Simulation summary

At the r²SCAN level, U2BiSbTe2 (space group P-4m2, tetragonal) (1/1 superlattice) shows a density of states within about 0.4 eV of the Fermi level of 0.945 states/eV per atom, a spin polarisation near the Fermi level of 83.65 % and a largest spin moment on one atom of 2.689 μB.

At the GGA-PBEsol level, VSiO2 (space group R-3m) shows an energy of formation of -1.84 eV/atom.

At the r2SCAN+SOC level, Hf2ZnN (space group Cmcm, orthorhombic) (remark: doubtful: it includes the strain energy of another functional's geometry) shows an energy of formation of -1.09 eV/atom.

At the MACE-MPA-0 (machine-learned potential) level, LaSc3As2P2 (space group Cmm2, orthorhombic) (2/2 superlattice) shows a bulk modulus of 83 GPa.

According to optPBE-vdW, BaNiPdGa (space group P21/m, monoclinic) (2/2 superlattice) (remark: doubtful: it includes the strain energy of another functional's geometry) has an energy of formation of -0.51 eV/atom.

At the r²SCAN level, YScTi4Co2 (space group P-1, triclinic) (2/2 superlattice) shows a volume of 17.8 Å³/atom.

According to GGA-PBEsol, FeMoCoPt (space group P4/nmm) (1 + 1 superlattice) has a volume of 12.9 Å³/atom.

At the rev-vdW-DF2 level, Zr2Mn2Co2SnPb (space group P-4m2, tetragonal) (1/1 superlattice) (remark: not the ground state) shows a density of states within about 0.4 eV of the Fermi level of 1.185 states/eV per atom, a spin polarisation near the Fermi level of -51.24 % and a largest spin moment on one atom of 2.829 μB.

According to mBJ, PbSn2S2Te (space group Cmc21, orthorhombic) has a hole mass (harmonic mean over directions) of 0.304 m_e.

At the GGA-PBEsol level, ScInN2 (space group Cmmm, orthorhombic) (1/1 superlattice) (remark: doubtful) shows a hole mass (harmonic mean over directions) of 1.747 m_e.

At the PET-OMat-S (machine-learned potential) level, Cr4In (space group I4/m, tetragonal) (remark: not the ground state) shows a shear modulus (Hill average) of 61.44 GPa, a Young's modulus (Hill average) of 165.7 GPa, an elastic constant C11 of 245.9 GPa, an elastic constant C12 of 154.7 GPa, an elastic constant C13 of 131.2 GPa and an elastic constant C33 of 321.7 GPa.

At the r2SCAN+SOC level, β-MoGe2 (space group I4/mmm) shows an energy of formation of -0.10 eV/atom.

According to r2SCAN+rVV10, MnFeIr4Co2 (space group Pmmm, orthorhombic) (1/1 superlattice) (remark: doubtful) has an elastic Debye temperature of 405.4 K.

According to r²SCAN, Zr2Fe3W (space group R-3m, rhombohedral) has a density of 9.348 g/cm³, a mean distance to the nearest neighbour of 2.701 Å, a lattice constant a of 5.104 Å, a lattice constant c of 12.61 Å and a mean distance from Fe to its 6 nearest neighbours of 2.557 Å.

According to r2SCAN+SOC, AsTe (space group Fm-3m, cubic) has a density of states within about 0.4 eV of the Fermi level of 0.478 states/eV per atom.

In experiments on Ge (P43212), the volume is 20.45 Å³/atom (diffraction). At the GGA-PBEsol level, Ge (space group P43212) shows a volume of 20.5 Å³/atom.

At the AM05 level, SrO2 (space group C2/c, monoclinic) shows a mean electron mass of 1.06 m_e.

According to r²SCAN, Mg4Ag6InHg (space group P21/m, monoclinic) (2/2 superlattice) has a volume of 18.4 Å³/atom.

At the r2SCAN+rVV10 level, MnIr2Co (space group P4/mmm, tetragonal) (remark: doubtful) shows an energy of formation of -0.17 eV/atom.

According to PET-OMat-S (machine-learned potential), YInAl2 (space group P4/mmm, tetragonal) has an energy of formation of -0.37 eV/atom.

According to PET-OMat-S+D3(BJ) (machine-learned potential), Sr2CeZrN4 (space group P2/c, monoclinic) (2/2 superlattice) has a volume of 15.6 Å³/atom.

According to PBEsol+D3(BJ), Cs2BiSbTe4 (space group Pm, monoclinic) (2/2 superlattice) has a hole mass (harmonic mean over directions) of 1.277 m_e.

According to r²SCAN, HfTiPd6 (space group P4/mmm) (2 + 2 superlattice) has a calculated band gap of 0.00 eV.

When SnS2 (P-3m1) is measured, the band gap is 2.31 eV. At the GW (G0W0@HSE06) level, SnS2 (space group I-42d, tetragonal) shows a calculated band gap of 3.75 eV.